When K2CdBrCl3 (Cm) is calculated with DD-r2SCANH, the theoretical energy gap is 6.66 eV.
We ran DFT-PBEsol on BaCdOPo (P63mc) (remark: doubtful: two programs disagree under PBEsol) and found that its average electronic part of the relative permittivity is 7.714 and its polarization-averaged long-wavelength refractive index is 2.777.
We ran DFT-PBEsol on tetragonal LaY2Ga (P4/mmm) and found that its wavenumber of the lowest-lying optical phonon at the Brillouin zone centre (negative if imaginary) is 75.02 cm-1.
We ran DFT-r2SCAN on tetragonal ordered AlAs0.5Sb0.5 (P-4m2) (-2.4% biaxial strain in the (001) plane) and found that its volume is 25.4 Å³ per atom.
We ran DFT-r2SCAN on ZrIrBi (F-43m) and found that its directional harmonic mean hole mass ⟨1/m_h*⟩⁻¹ is 0.174 m₀, its Voigt–Reuss–Hill shear modulus is 62.91 GPa, its modulus of elasticity (Hill average) is 165.1 GPa, its C11 is 232.7 GPa, its C12 is 103.3 GPa and its C44 is 61.75 GPa.
When tetragonal Fr2CuCl5 (P4/mmm) is calculated with AM05, the density of states within about 0.2 eV of the Fermi energy is 0.590 states/eV per atom, the spin polarisation in the vicinity of the Fermi level is 33.89 % and the largest single-site spin moment (m_max) is 0.212 Bohr magnetons.
We ran DFT (LDA) on RbAlC2O6 (R-3) (remark: doubtful) and found that its directional harmonic mean hole mass ⟨1/m_h*⟩⁻¹ is 3.483 m₀.
When rock-salt MgSe (Fm-3m) is calculated with DFT-PBEsol, the volume is 20.2 Å³ per atom.
We ran DFT-PBEsol on monoclinic BaSr5SSe3Te2 (Cm) and found that its v_L (polycrystal) is 3.996 km/s, its polycrystalline transverse sound velocity is 2.326 km/s and its Debye temperature (elastic) is 241.7 K.
When AgNaSn2Cl6 (R3) is calculated with PET-MAD-S 1.6 (machine-learned potential) (remark: without LO-TO splitting), the ω_max(Γ) is 261 cm-1.
We ran AM05 on monoclinic CdAsS2Br (C2/m) and found that its directional harmonic mean hole mass ⟨1/m_h*⟩⁻¹ is 0.822 m₀.
We ran DFT-r2SCAN on primitive-mixed CuAu copper zinc tin sulphide (-1.2% biaxial strain in the (001) plane) (remark: without LO-TO splitting) and found that its ω_max(Γ) is 334 cm-1. In experiments on unstrained Cu2ZnSnS4 (I-4), the highest zone-centre phonon is 352 cm⁻¹ (single crystal, polarised Raman scattering).
When rhombohedral Zr6AlN (R-3) is calculated with mBEEF, the density of states within about 0.2 eV of the Fermi energy is 0.861 states/eV per atom.
When orthorhombic NaSnI3 (Cmc21) is calculated with r2SCAN+rVV10, the electron effective mass is 0.54 m₀.
We ran PET-MAD-S 1.6 (machine-learned potential) on orthorhombic Ir3Mg (Cmmm) and found that its wavenumber of the lowest-lying optical phonon at the Brillouin zone centre (negative if imaginary) is 32.96 cm-1.
When rhombohedral BaCaAsBr (R-3m) is calculated with PET-OMat-S (machine-learned potential), the formation energy per atom is -1.60 eV/atom.
We ran DFT-HSE06 on hexagonal Sc3CoAl3SiGe (P-6) and found that its bulk modulus B_0 is 113 GPa.
We ran DFT-PBEsol on hexagonal Ti6AlSiC4 (P-6m2) and found that its density of states within about 0.4 eV of the Fermi energy is 0.317 states/eV per atom.
When cubic MnFeIn2 (Fm-3m) is calculated with DFT-r2SCAN (remark: without LO-TO splitting), the ω_max(Γ) is 188 cm-1.
When triclinic LaNiO4 (P-1) (+2% uniaxial strain along [001]) is calculated with PBEsol+SOC, the theoretical energy gap is 0.00 eV.
We ran DFT-HSE06 on monoclinic ordered Mg0.5Zn0.5GeAs2 (Pc) and found that its volume is 23.8 Å³ per atom.
We ran DFT-PBEsol on monoclinic Ta2Se3 (P21/m) (-2.4% biaxial strain in the (100) plane) and found that its density of states within about 0.2 eV of the Fermi energy is 0.353 states/eV per atom, its strain energy is 14.24 meV atom⁻¹ and its average in-plane normal stress (+ tensile, − compressive) is -5.041 GPa.
We ran DFT-r2SCAN on Li2LaBiSe3S (Pm) and found that its directional harmonic mean hole mass ⟨1/m_h*⟩⁻¹ is 0.523 m₀, its maximum zone-centre vibrational frequency of the computational cell is 265.3 cm-1 and its Li2LaBiSe4–Li2LaBiS4 mixing energy (P2/m endmembers as reference) is -5.752 meV atom⁻¹.
We ran DFT-HSE06 on Cs2LiSb (F-43m) and found that its volume is 38.9 Å³ per atom.